## AuI (P42/ncm)
PBE+D3(BJ) results
volume: 31.4 Å³ per atom
observed: volume = 32.48 Å³/atom (diffraction)

## wurtzite zinc oxide (P6₃mc), (0001) in-plane biaxial strain of +0.75%
MACE-MPA-0 (machine-learned potential) results
energy relative to the unstrained cell: 0.918 meV/atom
mean in-plane stress, positive in tension: 1.565 GPa

## rhombohedral PbZn₄SeTe₄ (R3m)
DFT-PBEsol results
density: 5.947 g/cm³
mean distance to the nearest neighbour: 2.620 Å
lattice constant a: 4.258 Å
lattice constant c: 56.45 Å
mean distance from the Zn site to its 4 nearest neighbours: 2.598 Å

## monoclinic CoNiGeSi (Pm), shear strain of +4.5% between the [001] and [010] directions
DFT-PBEsol results
theoretical band gap: 0.00 eV

## tetragonal NbTa₃O₈ (P4/mmm)
PBE+rVV10L+U results
remark: doubtful
density of states within about 0.4 eV of the Fermi level: 0.871 states/eV per atom

## monoclinic Y₂TaAsO₈ (Cm), (100) in-plane biaxial strain of -3%
DFT (r2SCAN) results
theoretical band gap: 3.43 eV

## beta-germanium nitride (P6₃/m), uniaxially strained by +0.75% along [1-100]
DFT-PBEsol results
energy relative to the unstrained cell: 0.438 meV/atom
uniaxial stress, positive in tension: 1.589 GPa

## tetragonal hafnium oxide, (001) in-plane biaxial strain of +1.5%
AM05 results
electron effective mass: 0.73 electron masses